First-principles data

When LiAuO₂ (space group Cmcm, #63) is calculated with SevenNet-0 (machine-learned potential) (remark: without LO-TO splitting), the top zone-centre optical mode is 608 cm⁻¹. When Sc₂Ge (space group P4/nmm, #129) is calculated with rev-vdW-DF2, the average volume per atom is 20.3 A^3/atom. When LiGa3As2Te2 (space group P-4m2) is calculated with DFT (PBEsol) (remark: doubtful), the static εr is 12.8. We ran MS-B86bl on ZrPd2Mg (space group Fm-3m) and found that its average volume per atom is 17.4 A^3/atom. When ordered Mg₀.₅Zn₁.₅Ag (space group P6/mmm, #191) is calculated with r2SCAN+SOC, the D(E) averaged from about 0.2 eV below to about 0.2 eV above EF is 0.285 states/eV per atom. We ran r2SCAN meta-GGA on Sc₂CS (space group R3m, #160) and found that its average volume per atom is 15.5 A^3/atom. We ran PET-OMAD-S (machine-learned potential) on zinc blende CdS (-1% uniaxial deformation along [110]) and found that its ΔE vs. the undeformed cell is 0.366 meV atom⁻¹ and its uniaxial stress σ (positive in tension) is -0.477 GPa. We ran r2SCAN meta-GGA on Al₄CO₄ (space group Cmc2₁, #36) (-1% uniaxial deformation along [010]) (remark: without LO-TO splitting) and found that its top zone-centre optical mode is 923 cm⁻¹. When Mg2VO3 (space group Immm) is calculated with MGGAC, the effective mass of electrons is 0.39 m_0. We ran DFT-LDA on BaSrZnN₂ (space group I4mm, #107) and found that its average volume per atom is 19.6 A^3/atom. We ran r2SCAN meta-GGA on AlN and found that its average volume per atom is 10.4 A^3/atom. As measured, it has a volume of 10.43 Å³/atom (diffraction). When BaCa2Br6 (space group P-31m) is calculated with r2SCAN meta-GGA, the mh* (harmonic average over directions) is 2.640 m_0. We ran DD-r2SCANH on FrLiS (space group Cmcm) and found that its theoretical Eg (direct) is 4.054 eV. When Cu₂HgBr₂I₂ (space group P1, #1) is calculated with PET-OMat-S (machine-learned potential), the average volume per atom is 32.0 A^3/atom. We ran DFT-LDA on TaVPt2Al2 (space group P-4m2) and found that its average volume per atom is 17.0 A^3/atom. When Fe2PtPd (space group P4/mmm) is calculated with DFT-LDA, the D(E) averaged from about 0.2 eV below to about 0.2 eV above EF is 0.719 states/eV per atom, the mean Fermi speed is 4.151 10⁵ m/s, the degree of spin polarisation around EF is -26.51 % and the highest spin moment of any atom is 2.704 μ_B. When BaGa₅ (space group P6/mmm, #191) is calculated with DFT-LDA, the average volume per atom is 21.1 A^3/atom. When Ta₂VIr₃Rh₃Zn₃ (space group Imm2, #44) is calculated with MACE-MPA-0 (machine-learned potential), the average volume per atom is 14.6 A^3/atom. We ran vdW-DF2 on KLi₂As (space group R3̄m, #166) and found that its elastic stiffness constant C13 is 0.41 GPa, its elastic stiffness constant C33 is 31.70 GPa, its elastic stiffness constant C44 is 5.08 GPa and its Voigt-Reuss-Hill Poisson ratio ν_VRH is 0.219. We ran DFT (PBEsol) on ScSbCo₂O₆ (space group R3, #146) (remark: not the ground state; without LO-TO splitting) and found that its top zone-centre optical mode is 628 cm⁻¹. When ScTiCu₄GeAl (space group P4/mmm, #123) is calculated with DFT-LDA, the theoretical bandgap energy is 0.00 eV. When Zn₂In₂O₅ (space group R3m, #160) is calculated with DFT (PBEsol) (remark: doubtful), the mean high-frequency relative permittivity is 5.239 and the zero-frequency electronic refractive index (directional average) is 2.289. In the lab, Zn2In2O5 (phase not stated) shows a refractive index of 2.4 (film, approximate value). We ran DFT (PBEsol) on V6AlSn (space group Amm2) and found that its average volume per atom is 14.2 A^3/atom. We ran r2SCAN+SOC on Hf2AlSi2 (space group Immm) and found that its ΔHf is -0.67 eV atom⁻¹. When WPtAg (space group P4/nmm, #129) is calculated with DFT (PBEsol), the average volume per atom is 15.7 A^3/atom. We ran r2SCAN meta-GGA on LiBeAs (space group P63mc) and found that its theoretical Eg (direct) is 2.171 eV. When CsOsF₆ (space group R3̄m, #166) is calculated with DFT (PBEsol) (remark: doubtful), the effective mass of electrons is 5.24 m_0. When PdNiAs (space group P-62m) is calculated with MACE-MPA-0 (machine-learned potential) (remark: without LO-TO splitting), the top zone-centre optical mode is 221 cm⁻¹. When BeTe (space group P42/mnm) is calculated with SevenNet-0 (machine-learned potential) (remark: without LO-TO splitting), the top zone-centre optical mode is 509 cm⁻¹. As measured, BeTe (F-43m) has a highest zone-centre phonon of 461 cm⁻¹ (film, Raman scattering). When TiV₂Ir (space group P4₂/mmc, #131) is calculated with DFT-LDA, the ΔHf is -0.54 eV atom⁻¹. We ran r2SCAN meta-GGA on ordered Mn₃In₀.₅Ga₀.₅C (space group Fm3̄m, #225) (remark: without LO-TO splitting) and found that its top zone-centre optical mode is 627 cm⁻¹. When ordered Ca₂PI₀.₅Br₀.₅ (space group P2/m, #10) is calculated with MN15-L, the mh* (harmonic average over directions) is 0.912 m_0.